When monoclinic Sc3RhGaAl2SnGe (Pm) is calculated with HSE06, the electronic DOS in a window of about ±0.4 eV centered on the Fermi energy is 0.262 states/eV per atom.
We ran TM on α-TiAu (-3% (110) biaxial strain) and found that its reflectivity at 589 nm is 55.06 %, its index of refraction n for 589 nm light is 3.801, its Im(ñ) at 589 nm is 3.284, its index of refraction n for 193 nm light is 1.223 and its Im(ñ) at 193 nm is 2.545.
When tetragonal Fe2Co3Cu3 (P-4m2) (-2% uniaxial strain parallel to [110]) is calculated with PET-OMat-S (machine-learned potential), the energy relative to the unstrained structure is 2.934 meV atom⁻¹ and the tension-positive uniaxial stress is -4.257 GPa.
We ran PBEsol on cubic NbNi4Al (F-43m) and found that its compression modulus is 216 GPa.
When β-Be3N2 (+3% (0001) biaxial strain) is calculated with DD-r2SCANH, the calculated bandgap is 5.60 eV. When Be3N2 (Ia-3) is measured, the band gap is 3.8 eV (film, ellipsometry).
We ran LDA (VWN) on tetragonal BeO (P42/mnm) (-3% uniaxial strain parallel to [100]) and found that its harmonic average of the effective mass of holes over crystal directions is 1.587 m_e.
We ran PBEsol+D3(BJ) on rhombohedral LiAlSe2 (R3m) and found that its volume is 21.8 Å³/atom.
We ran GFN1-xTB (tight binding) on Al5PAs3Sb (C222) (C2 order with 40% unlike pairs) and found that its max. Γ phonon freq. (computed cell) is 410.6 cm-1.
When tetragonal Ce2Pt4ZnSn3 (P-4m2) is calculated with LDA, the electronic DOS in a window of about ±0.2 eV centered on the Fermi energy is 2.538 states/eV per atom, the spin polarization around the Fermi energy is 69.34 % and the largest local magnetic moment (spin contribution) is 0.724 Bohr magnetons.
When TiCr2AlC2 (P63/mmc) (+1% uniaxial strain along [0001]) is calculated with HISS, the magnetization M is 0.79 μ_B/atom.
When Ta2Ir3Co3 (Pm) is calculated with r²SCAN, the avg. NN distance at the Ta site (12 neighbors) is 2.685 angstrom.
When Pt10AlGaAs2 (I4/mmm) is calculated with HSEsol, the calculated bandgap is 0.00 eV.
When orthorhombic ordered Sn0.5Ge0.5S0.25Se0.75 (Cmmm) is calculated with r²SCAN, the volume is 24.1 Å³/atom.
When Ti6CoPt (I4/mmm) (+2% biaxial strain in the (001) plane) is calculated with LDA (remark: doubtful: the average over energy may be far from the value at the Fermi level itself, and can even change the other way), the electronic DOS in a window of about ±0.2 eV centered on the Fermi energy is 1.311 states/eV per atom.
We ran MACE-MPA-0 (machine-learned potential) on trigonal Al3B3As4Sb2 (P3m1) and found that its stiffness matrix element C44 is 27.48 GPa, its Poisson's ratio from the Hill-averaged bulk and shear moduli is 0.329, its H_V (empirical estimate) is 4.269 GPa, its v_L (polycrystal) is 4.958 km/s, its speed of sound (shear waves, polycrystal) is 2.505 km/s and its Debye temperature Θ_D from the average sound velocity is 307.2 K.
We ran PBEsol+DMFT on TiV2CrC4 (R3m) and found that its largest lasting magnetic moment of any d shell in the paramagnetic regime is 0.482 Bohr magnetons, its largest instantaneous d-shell magnetic moment is 1.945 Bohr magnetons and its effective mass enhancement is 1.315.
We ran r2SCAN+D3(BJ)-ATM on cubic Hf3Al (Pm-3n) and found that its heat of formation is -0.16 eV/atom.
When VTi2Si3C6 (P3m1) is calculated with MGGAC, the electronic DOS in a window of about ±0.4 eV centered on the Fermi energy is 0.263 states/eV per atom.
When orthorhombic ordered CdPbSe0.5Te1.5 (Amm2) is calculated with r²SCAN, the heat of formation is -0.42 eV/atom.
We ran r²SCAN on hexagonal V4AuAlSi2 (P-6m2) and found that its electronic DOS in a window of about ±0.2 eV centered on the Fermi energy is 0.706 states/eV per atom, its modulus of rigidity (Hill average) is 34.21 GPa, its VRH Young's modulus is 94.64 GPa, its stiffness matrix element C11 is 146.2 GPa, its stiffness matrix element C12 is 124.2 GPa and its stiffness matrix element C13 is 118.6 GPa.
We ran r²SCAN on orthorhombic ordered Ba0.5Sr0.5Al2S4 (C222) (+2% (100) biaxial strain) and found that its energy relative to the unstrained structure is 4.152 meV atom⁻¹ and its avg. in-plane stress (+ = tension) is 1.354 GPa.
When monoclinic Nb2WSe6 (C2/m) is calculated with r2SCAN+D3(BJ), the heat of formation is -0.79 eV/atom.
We ran r²SCAN on rhombohedral Pd2Se3 (R-3m) (at 2 GPa) and found that its electronic DOS in a window of about ±0.2 eV centered on the Fermi energy is 0.510 states/eV per atom.
We ran HSE06 on Mg2PN3 (Cmc21) (+1.5% uniaxial strain along [001]) and found that its calculated bandgap is 5.12 eV. Measurements on unstrained Mg2PN3 (Cmc21) find a band gap of 5.3 eV (powder, N K-edge X-ray emission and absorption spectroscopy).